Simulation summary

## stishovite (silica) [P42/mnm], uniaxial strain ∥ [110]: -2%
GW (G0W0@PBE) results
theoretical direct band gap: 8.382 eV
expt.: unstrained SiO2 (P42/mnm): optical gap 8.75 eV (single crystal, 290 K, optical absorption threshold)

## ScGaAl2N4 [P-42m], biaxially strained by +3.6% in the (001) plane
HSE06 results
theoretical direct band gap: 4.411 eV